Calculated properties

Crystal, Symmetry, Case, Theory, Remark, Result, experimental value
PtNiSi2, #31, "(100) surface, 7.0 Å thick film", DFT (PBEsol), -, DOS near E_F (about ±0.2 eV) 0.426 states/eV per atom, -
ThRu2Ge2, I4/mmm, "As substituting for Ge, 1 in 10", r2SCAN meta-GGA, -, DOS near E_F (about ±0.4 eV) 0.424 states/eV per atom, -
1T-TiTe2, P-3m1, "sheet, 2 layers", DFT (PBE), -, WF 4.80 eV, "TiTe2 (1T-CdI2 type, P-3m1): work function 5.5 eV ((001) face, very-low-energy electron diffraction)"
PtNiAl3, #156, "(11-20) surface, 8.3 Å thick film", DFT (PBE), -, DOS near E_F (about ±0.2 eV) 0.351 states/eV per atom, -
RuAuGe2, Pmn21, "(100) surface, 5.5 Å film", DFT-LDA, -, computed E_g 0.00 eV, -
SiGeO4, F-43m, -, HSE06@PBE, -, computed E_g 6.23 eV, -
4H-zinc sulphide, -, "neutral H at an interstitial site, 32 atoms per supercell", AM05, "doubtful: the moment doesn't fit the electron count, so bands are partly filled on this k-mesh", total spin magnetic moment of the cell 0.890 μB; maximum spin magnetic moment on a single atom 0.192 μB, -
Y2ScInF12, I-42m, -, SevenNet-l3i5+D3(BJ) (machine-learned potential), doubtful: the cell and its end members may not have kept one structure, mixing energy relative to YScF6 and YInF6 in the C2 structure -1.623 meV atom⁻¹, -
KRbHfCl6, F-43m, -, DFT-LDA, doubtful: it includes the strain energy of another functional's geometry, mixing energy relative to Rb2HfCl6 and K2HfCl6 in the Fm-3m structure 0.532 meV atom⁻¹, -
hawleyite (cadmium sulphide), -, -, r2SCAN meta-GGA, -, bulk modulus K 61 GPa, CdS (P63mc): bulk modulus 61.5 GPa
Sn3GeSi2N8, #6, "Ce-for-Sn substitution (site 1 of 3), substitution level 1/6", DFT (PBE), -, computed widest DOS gap near the Fermi level E_F 1.077 eV; computed gap between the highest occupied and lowest unoccupied levels 1.077 eV, -
PdNiGe2, #31, "(100) surface, 3.5 Å thick film", r2SCAN meta-GGA, -, WF 4.98 eV, -
potassium tetrafluoropalladate(II), #139, -, revPBE, -, atomic volume 18.9 Å^3/atom, -
Li4TaBiNbVO12, #146, -, r2SCAN meta-GGA, doubtful: it includes the strain energy of another functional's geometry, formation energy -2.41 eV per atom, -
vacancy-ordered double perovskite cesium tin(IV) chloride, -, -, r2SCAN meta-GGA, -, VRH shear modulus G 6.49 GPa; Young's modulus (Voigt–Reuss–Hill average) 16.45 GPa; elastic tensor component C11 18.21 GPa; elastic tensor component C12 8.50 GPa; elastic tensor component C44 7.89 GPa; Voigt-Reuss-Hill Poisson ratio ν_VRH 0.266, -
HfSeTe, #156, "ultrathin sheet, number of layers: 1", MACE-MPA-0 (machine-learned potential), doubtful: it includes the strain energy of another functional's geometry, formation energy -1.10 eV per atom, -